{"formula": "reidite (zirconium silicate)", "observed": "ZrSiO4 (phase not stated): formation enthalpy -2023.8 kJ/mol (298 K)", "xc": "HSE06 hybrid DFT", "heat of formation [eV/atom]": -3.3}
{"formula": "cubic YNaTlCsCl6", "sg": "F-43m", "xc": "DFT (PBEsol)", "heat of formation [eV/atom]": -2.0}
{"formula": "Rb2Sc2Sb2S", "sg": "I4/mmm", "xc": "HSE06 hybrid DFT", "remark": "doubtful: it includes the strain energy of another functional's geometry", "heat of formation [eV/atom]": -1.2}
{"formula": "rhombohedral Mg2SnHg2S5 (magnesium tin mercury sulfide)", "sg": "R3m", "xc": "HSE06 hybrid DFT", "remark": "doubtful: it includes the strain energy of another functional's geometry", "heat of formation [eV/atom]": -0.7}
{"formula": "orthorhombic ScAgSe2 (scandium silver selenide)", "sg": "P212121", "xc": "SevenNet-l3i5+D3(BJ) (machine-learned potential)", "heat of formation [eV/atom]": -1.1}
{"formula": "tetragonal Ba2HfSe4 (barium hafnium selenide)", "sg": "I4/mmm", "xc": "MACE-MPA-0 (machine-learned potential)", "heat of formation [eV/atom]": -1.8}
{"formula": "As2SnTeSe4", "sg": "P1", "xc": "r2SCAN meta-GGA", "heat of formation [eV/atom]": -0.1}
{"formula": "YInCl6", "sg": "C2/c", "xc": "DFT-LDA", "remark": "doubtful: it includes the strain energy of another functional's geometry", "heat of formation [eV/atom]": -1.9}
{"formula": "monoclinic HfMgSi2O7", "sg": "C2", "xc": "r2SCAN meta-GGA", "heat of formation [eV/atom]": -3.3}
{"formula": "Hf2VSe4Te2", "sg": "C2/m", "xc": "rev-vdW-DF2", "heat of formation [eV/atom]": -0.9}
{"formula": "rhombohedral AlRhH6 (aluminum rhodium hydride)", "sg": "R-3m", "xc": "r2SCAN meta-GGA", "heat of formation [eV/atom]": 0.3}
{"formula": "YMgAl4", "sg": "F-43m", "xc": "r2SCAN meta-GGA", "heat of formation [eV/atom]": -0.3}
{"formula": "orthorhombic Pb2Sr2NaB3N6", "sg": "Fmmm", "xc": "DFT (PBEsol)", "heat of formation [eV/atom]": -0.6}
{"formula": "cubic RbKZnSe (rubidium potassium zinc selenide)", "sg": "F-43m", "xc": "r2SCAN meta-GGA", "heat of formation [eV/atom]": -0.6}
{"formula": "Ba4Pd4Li3AgZn4", "sg": "R3m", "xc": "r2SCAN+SOC", "heat of formation [eV/atom]": -0.4}
{"formula": "Be2Ag4SiGeTe8", "sg": "Amm2", "xc": "r2SCAN meta-GGA", "heat of formation [eV/atom]": -0.1}
{"formula": "tetragonal Ti4RuPd intermetallic", "sg": "P4/mmm", "xc": "r2SCAN meta-GGA", "heat of formation [eV/atom]": -0.5}
{"formula": "triclinic La4Ni3PtO10 (lanthanum nickel platinum oxide)", "sg": "P-1", "xc": "DFT (PBEsol)", "remark": "doubtful", "heat of formation [eV/atom]": -2.2}
{"formula": "orthorhombic gold(I) iodide (AuI)", "sg": "Cmcm", "observed": "AuI (P42/ncm): formation enthalpy 0 eV/atom (powder, 298.15 K, evaluated thermochemical table)", "xc": "SCAN", "remark": "doubtful: it includes the strain energy of another functional's geometry", "heat of formation [eV/atom]": -0.1}
{"formula": "tetragonal UCu2Si2 (uranium copper silicide)", "sg": "I4/mmm", "xc": "HSE06 hybrid DFT", "heat of formation [eV/atom]": -0.5}
{"formula": "rhombohedral CrCoF6 (chromium cobalt fluoride)", "sg": "R-3", "xc": "vdW-DF-cx", "remark": "doubtful: it includes the strain energy of another functional's geometry", "heat of formation [eV/atom]": -2.3}
{"formula": "Pb3HgTe4", "sg": "P4/mmm", "xc": "rMS-RPBEl", "heat of formation [eV/atom]": -0.3}
{"formula": "tetragonal Cu2HgSnSe4 (copper mercury tin selenide)", "sg": "I-4", "xc": "DFT (PBEsol)", "heat of formation [eV/atom]": -0.3}
{"formula": "trigonal Zn2Pb4Se5Te", "sg": "P-3m1", "xc": "r2SCAN meta-GGA", "heat of formation [eV/atom]": -0.5}
{"formula": "tetragonal Cu2CdPbTe4 (copper cadmium lead telluride)", "sg": "I-42m", "xc": "r2SCAN meta-GGA", "heat of formation [eV/atom]": -0.2}
{"formula": "tetragonal Hf5Fe4Ga intermetallic", "sg": "P4/mmm", "xc": "DFT (PBEsol)", "heat of formation [eV/atom]": -0.4}
{"formula": "hexagonal lithium iodide (LiI)", "sg": "P63/mmc", "observed": "LiI (Fm-3m): formation enthalpy -270.41 kJ/mol, or -1.4013 eV/atom (298.15 K)", "xc": "rev-vdW-DF2", "heat of formation [eV/atom]": -1.5}
{"formula": "Cd2Zn2SeTe3", "sg": "P3m1", "xc": "rSCAN", "remark": "doubtful: it includes the strain energy of another functional's geometry", "heat of formation [eV/atom]": -0.6}
{"formula": "Al2Ga4SbPAs4", "sg": "Cm", "xc": "PBEsol+D3(BJ)", "remark": "doubtful: it includes the strain energy of another functional's geometry", "heat of formation [eV/atom]": -0.3}
{"formula": "cubic CaHfPb2O6 (calcium hafnium lead oxide)", "sg": "F-43m", "xc": "SevenNet-l3i5 (machine-learned potential)", "heat of formation [eV/atom]": -2.0}
{"formula": "orthorhombic TiCa4SiO8", "sg": "Cmmm", "xc": "DFT (PBEsol)", "heat of formation [eV/atom]": -3.1}
{"formula": "Mn2Ag", "sg": "I4/mmm", "xc": "MACE-MPA-0 (machine-learned potential)", "remark": "not the ground state", "heat of formation [eV/atom]": 0.3}